| crystal | symmetry | functional | mean atomic volume [Å³ per atom] | measured |
|---|---|---|---|---|
| YB6 | Pm-3m | rev-vdW-DF2 | 10 | - |
| Cs3Nb2AsSe11 | Cc | rVV10 | 32 | volume = 31.08 Å³/atom (diffraction) |